According to DFT (PBEsol), ThCr2Si2-type SrCo2Si2 (space group No. 139) has a ΔEf of -0.58 eV per atom.

According to r2SCAN+U, monoclinic BiMnO3 (space group No. 9) has a ΔEf of -1.68 eV per atom.

According to r2SCAN meta-GGA, hexagonal MnFe3Ge2 (space group No. 189) has a ΔEf of -0.06 eV per atom.

According to r2SCAN+U, orthorhombic LiMnF4 (space group No. 18) has a ΔEf of -2.94 eV per atom.

At the HSE06 hybrid DFT level, monoclinic CaAu2ThO4 (space group No. 12) shows a ΔEf of -2.22 eV per atom.

At the r2SCAN+rVV10 level, tetragonal Ag2PbHg2O4 (space group No. 125) shows a ΔEf of -0.46 eV per atom.

According to r2SCAN+rVV10, Na7Sb6S13 (space group R-3) has a ΔEf of -0.77 eV per atom.

According to r2SCAN+rVV10, tetragonal Cs2Tl5SbF10 (space group No. 99) has a ΔEf of -2.27 eV per atom.

At the r2SCAN+rVV10 level, monoclinic Ni5Zr3Te6 (space group No. 8) shows a ΔEf of -0.63 eV per atom.

In the lab, Bi2O2Se (I4/mmm) shows a formation enthalpy of -438 kJ/mol (give or take 0.035, at 298 K, from decomposition pressures). According to r2SCAN+D4, trigonal Bi2O2Se (space group No. 164) has a ΔEf of -1.02 eV per atom.

Experimentally, Na2WO4 (Fd-3m) has a formation enthalpy of -1545 kJ/mol (reaction calorimetry). According to DFT (PBE), monoclinic Na2WO4 (space group No. 15) has a ΔEf of -2.10 eV per atom.

According to r2SCAN meta-GGA, half-Heusler CePtBi has a ΔEf of -1.12 eV per atom.

According to r2SCAN+U, rhombohedral Mn2FeNbO6 (space group No. 146) has a ΔEf of -2.32 eV per atom.

At the r2SCAN+U level, Cd2FeO4 (space group Pbam) shows a ΔEf of -1.30 eV per atom.

According to r2SCAN meta-GGA, orthorhombic BeB2O4 (space group No. 36) has a ΔEf of -2.60 eV per atom.

According to r2SCAN meta-GGA, tetragonal Gd3MgRu2 (space group No. 123) has a ΔEf of -0.24 eV per atom.

At the r2SCAN+U level, monoclinic Cs2CrVF6 (space group No. 12) shows a ΔEf of -2.91 eV per atom.

According to r2SCAN+U, Ba5Co2Nb2O14 (space group P-3m1) has a ΔEf of -2.66 eV per atom.

According to DFT (PBEsol), hexagonal LuPt2B (space group No. 180) has a ΔEf of -0.99 eV per atom.

At the r2SCAN meta-GGA level, CaO6 (space group Ccce) shows a ΔEf of -0.70 eV per atom.

At the r2SCAN+U level, rhombohedral BaFe2O4 (space group No. 146) shows a ΔEf of -2.07 eV per atom.

At the r2SCAN+rVV10 level, Ba3BiO3Br3 (space group Pnma) shows a ΔEf of -2.50 eV per atom.

At the r2SCAN+rVV10 level, monoclinic Lu2PdSe4 (space group No. 14) (ISPIN = 1) shows a ΔEf of -1.51 eV per atom.

At the r2SCAN meta-GGA level, rhombohedral Pd15P2 (space group No. 148) shows a ΔEf of -0.27 eV per atom.